C₁₂H₈Cl₂N₂O₅ (P1̄) by DFT-HSE06 => computed bandgap 2.44 eV
Nb4Mo2Ga3C3 (C2/c) by DFT-r2SCAN => mean Bader basin volume V_Bader of Nb 13.5 Å^3, mean Bader basin volume V_Bader of Mo 14.3 Å^3, mean Bader basin volume V_Bader of Ga 18.2 Å^3, mean Bader basin volume V_Bader of C 10.4 Å^3
CsBiO₃ (R3̄) by DFT-r2SCAN => per-atom electron population of the occupied Cs(5p) states 5.9, barycentre of the filled part of the Cs 5p band referenced to the valence band edge E_v -6.09 eV, per-atom electron population of the occupied Bi(6s) states 1.0, barycentre of the filled part of the Bi 6s band referenced to the valence band edge E_v -8.18 eV, per-atom electron population of the occupied Bi(6p) states 1.1, barycentre of the filled part of the Bi 6p band referenced to the valence band edge E_v -3.09 eV
RbCuScCl₆ (C2) by r2SCAN+rVV10 => volume per atom 28.1 Å³/atom
La2PdCuSi2 (P-6m2) by DFT-r2SCAN => absorptive part of the interband relative permittivity at 0.5 eV 30, absorptive part of the interband relative permittivity at 0.75 eV 57, absorptive part of the interband relative permittivity at 1 eV 42, absorptive part of the interband relative permittivity at 1.25 eV 25, absorptive part of the interband relative permittivity at 1.5 eV 19, absorptive part of the interband relative permittivity at 2 eV 8.0
Ba2AgGa3Ge4 (P-4m2) by DFT-r2SCAN => per-atom electron population of the occupied Ba(5p) states 5.9, band center ε_5p − E_F of occupied Ba states -13.92 eV, per-atom electron population of the occupied Ag(4d) states 9.8, band center ε_4d − E_F of occupied Ag states -5.02 eV, per-atom electron population of the occupied Ga(4s) states 1.2, band center ε_4s − E_F of occupied Ga states -6.77 eV
Cs₂AgICl₄ (Imma) by r2SCAN+rVV10 => mean Bader basin volume V_Bader of Cs 39.5 Å^3, mean Bader basin volume V_Bader of Ag 29.0 Å^3, mean Bader basin volume V_Bader of I 44.3 Å^3, mean Bader basin volume V_Bader of Cl 35.0 Å^3
ZnFeAs₂O₇ (P2₁/c) by r2SCAN+U => ΔE_f -1.54 eV atom⁻¹
ZrFe₄Sn (F4̄3m) by DFT-r2SCAN => bare intraband plasma frequency ħω_p 2.32 eV, lowest plasmon excitation energy 17.37 eV, Q_LSP (−ε′/ε″) at 633 nm 0.10, solar-weighted absorptance of an optically thick sample 41 %, visible light transmittance of a 10 nm film 18 %, average interband ε₂ between 800 and 2500 nm 39
RhPd₂Cu (P4/mmm) by DFT-r2SCAN => ρλ figure of merit along the worst transport axis 12.9 ×10⁻¹⁶ Ω m², transport spin polarization 27 %
ordered Ta₀.₂Nb₀.₈C (Immm) by DFT-r2SCAN => spectral extent of optical hyperbolicity 0.00 eV, average interband ε₂ between 800 and 2500 nm 15
C₅H₁₁O₆P (P1̄) by r2SCAN+rVV10 => ΔE_hull 203 meV per atom, cohesive energy of the solid 4.40 eV atom⁻¹, ρ_calc 1.65 g cm⁻³
HgAl2Cl8 (C2/c) by r2SCAN+rVV10 => mean Bader basin volume V_Bader of Hg 20.1 Å^3, mean Bader basin volume V_Bader of Al 4.6 Å^3, mean Bader basin volume V_Bader of Cl 32.4 Å^3
Zn₂SnGeP₄ (I4̄) by DFT-r2SCAN => in-plane (ab) hole effective mass 0.42 m0, m_h* along c 0.40 m0
RbTe₃O₆F (R3̄) by DFT-r2SCAN => EFG V_zz (Rb) -1.49 ×10²¹ V/m², EFG asymmetry parameter η at the Rb site 0.00, magnitude of e²qQ/h at the Rb site 4.80 MHz, highest NQR transition frequency for Rb 2.40 MHz, EFG V_zz (Te) -53.2 ×10²¹ V/m², EFG asymmetry parameter η at the Te site 0.13
BaZnAsF (P4/nmm) by DFT-r2SCAN => slope of E_g versus pressure -0.2 meV/GPa, computed volume deformation potential of the band gap a_V 0.01 eV, computed volume deformation potential of the minimum direct band gap 0.01 eV, bulk modulus 54.9 GPa; vs experiment: bulk modulus = 56 GPa (powder, synchrotron XRD in a diamond anvil cell to 17.5 GPa)
La₄AgGaO (Cmcm) by DFT-r2SCAN => mean Bader basin volume V_Bader of La 26.2 Å^3, mean Bader basin volume V_Bader of Ag 37.5 Å^3, mean Bader basin volume V_Bader of Ga 37.6 Å^3, mean Bader basin volume V_Bader of O 13.4 Å^3
Sc₂ZnAl (Fm3̄m) by DFT-r2SCAN => 450 nm reflectance 51 %, 550 nm reflectance 55 %, 633 nm reflectance 59 %, 650 nm reflectance 59 %
Zr₆Si₂P (P6̄2m) by DFT-r2SCAN => color coordinate L* 79, a* 3, CIELAB b* (+ yellow, − blue) 14, chroma C* 14
Mn₂NbSe₆ (C2/m) by r2SCAN+rVV10 => mean Bader basin volume V_Bader of Mn 10.3 Å^3, mean Bader basin volume V_Bader of Nb 13.3 Å^3, mean Bader basin volume V_Bader of Se 27.1 Å^3
Ti₂ON₂ (P1) by DFT-r2SCAN => conduction-band effective mass 0.95 m0
In₃PuCl₆ (P2₁/c) by r2SCAN+U => local magnetic moment on Pu 4.72 μ_B
ZrTi₂In (P4/mmm) by DFT-r2SCAN => per-atom electron population of the occupied In(5p) states 2.7, band center ε_5p − E_F of occupied In states -2.48 eV
Ca3Ce2ZrN6 (C2/m) by DFT-r2SCAN => mean Bader charge on calcium atoms 1.45 e, mean Bader charge on cerium atoms 1.98 e, mean Bader charge on zirconium atoms 2.29 e, mean Bader charge on nitrogen atoms -1.77 e